Crystal; Symmetry; Case; Theory; Remark; Theoretical smallest valence-to-conduction band gap at the same k-point [eV]; experimental value
clinopyroxene GeMgO₃; C2/c; -; HSE06@PBE; -; 4.306; GeMgO3 (Pbca): optical gap = 5.68 eV (polycrystal, 295 K, diffuse reflectance)
CsRbMg2Cl6; P-6m2; -1% biaxial strain in the (0001) plane; DFT (PBEsol); -; 4.805; -
cubic GeMg₂; -; -; LDA (VWN); doubtful: the gap is so narrow that the bands may be crossed or inverted; 0.951; smallest direct gap = 1.64 eV (antifluorite, E0 transition at k = 0, tentative assignment, electroreflectance)
tetragonal AgLuS₂; I4₁/amd; -; HSE06@PBE; -; 3.615; -